Calculated properties

formula & symmetry & system & theory & calculated band gap [eV] & observed \\
\hline
ordered ZnS$_{0.25}$Se$_{0.5}$Te$_{0.25}$ & I$\bar{4}$ & - & HSE06@PBE & 2.07 & - \\
Al2 Ga1 N3 & P6$_3$mc & - & HSE06@PBE & 4.56 & Al2 Ga1 N3 (alloy, P63mc): band gap = 4.87 eV (film, optical transmittance and reflectance) \\
AsGaSe2Te & Cm & on the lattice of SbGaSe2Te & HSE06+D3(BJ) & 0.45 & - \\
Ag1 O6 Sc1 Zr2 & I$\bar{4}$2m & lattice parameters set to ScAgTi$_2$O$_6$ values & PBE & 2.47 & - \\
As3 Ga6 P1 Sb2 & Pmm2 & lattice parameters set to In$_6$PAs$_3$Sb$_2$ values & r2SCAN & 0.00 & - \\
TiZrO4 & P-4m2 & at 3 GPa & LDA & 2.35 & TiZrO4 (alloy, Pbcn) at ambient pressure: band gap = 3.65 eV (diffuse reflectance at room temperature) \\
Lu1 O7 Si2 Y1 & C2 & +0.75% axial strain in the [010] direction & PBEsol & 4.80 & - \\
Ge1 Se3 Sn2 & P$\bar{3}$m1 & (10$\bar{1}$0)-plane biaxial strain: +3% & HSE06 & 0.00 & - \\